| Crystal | Symmetry | System | Method | Result | experiment |
|---|---|---|---|---|---|
| Sc2O2S | P-3m1 | - | sX-LDA | calculated smallest direct gap 3.564 eV | - |
| AsNO | I2_12_12_1 | - | HSE06 hybrid DFT | calculated smallest direct gap 4.619 eV | - |
| MgZn2O3 | I-4m2 | under biaxial strain of -2% in the (001) plane | PBEsol+U | calculated smallest direct gap 1.966 eV | MgZn2O3 (alloy, P63mc): band gap 3.99 eV (film, optical transmission) |
| rocksalt CdS | - | ε_[001] = +3%, uniaxial | HSE06 hybrid DFT | calculated smallest direct gap 2.559 eV; strain energy per atom 5.042 meV atom⁻¹; uniaxial stress (tension positive) 2.535 GPa | unstrained CdS (hexagonal, P63mc): band gap 2.42 eV |
| YCN2F | Cmcm | - | HSE06 hybrid DFT | calculated smallest direct gap 4.081 eV | - |
| RhAl3S6 | R-3 | ε_[0001] = +0.8%, uniaxial | DD-RSH-CAM | calculated smallest direct gap 2.330 eV | - |
| Ge2As2Te5 | P-3m1 | under biaxial strain of -2.4% in the (10-10) plane | HLE16 | calculated smallest direct gap 0.316 eV | - |
| Ga2Si4O11 | P-1 | - | sX-LDA | calculated smallest direct gap 5.272 eV | - |
| Ag2TeBr6 | R-3 | at the lattice parameters of Ag2TeCl6 | HSE12 | calculated smallest direct gap 2.940 eV | - |
| ScBiO4 | C2/c | - | mBEEF | calculated smallest direct gap 1.321 eV | - |
| Tl3IBr2 | Immm | - | HSE06 hybrid DFT | calculated smallest direct gap 2.725 eV | - |
| Zn2Hg2SeS3 | P1 | at the lattice parameters of Zn2Cd2SeS3 | r2SCAN+rVV10 | calculated smallest direct gap 0.763 eV | - |
| Li2HfN2 | P-3m1 | - | HSE06 hybrid DFT | calculated smallest direct gap 3.892 eV | - |
| InPS4 | I-4 | +1.5% strain along the [001] axis, no transverse cell relaxation | HSE06 hybrid DFT | calculated smallest direct gap 3.647 eV | unstrained InPS4 (I-4): band gap 3.44 eV |
| Be2MgHgSe4 | I-4 | - | SOGGA11-X | calculated smallest direct gap 4.355 eV | - |
| K2TlVSe4 | I-42m | - | r2SCAN+D3(BJ) | calculated smallest direct gap 1.482 eV | - |
| AlVO4 | Cmcm | - | r2SCAN meta-GGA | calculated smallest direct gap 3.478 eV | - |
| InGa2P3 | P6_3mc | - | HSE06 hybrid DFT | calculated smallest direct gap 1.730 eV | - |
| KMgCuS2 | P2/c | - | HSE06 hybrid DFT | calculated smallest direct gap 3.711 eV | - |
| BaAgP | P-6m2 | - | M06 | calculated smallest direct gap 2.035 eV | - |
| Ta2O5 | Cmmm | +3.6% shear strain between [100] and [010] | revPBE0 | calculated smallest direct gap 5.130 eV | unstrained Ta2O5 (Amm2): band gap 4.0 eV (powder, diffuse reflectance) |
| CS14 | R-3m | pressure: 1.5 GPa | RS-DDH | calculated smallest direct gap 4.012 eV | - |
| anatase TiO2 | I41/amd | +3% shear strain between [001] and [100] | GFN1-xTB (tight binding) | calculated smallest direct gap 1.796 eV | unstrained TiO2 (anatase, I41/amd): smallest direct gap 3.5 eV |
| NaSnIrH6 | P3m1 | at the lattice parameters of NaPbIrH6 | r2SCAN meta-GGA | calculated smallest direct gap 2.212 eV | - |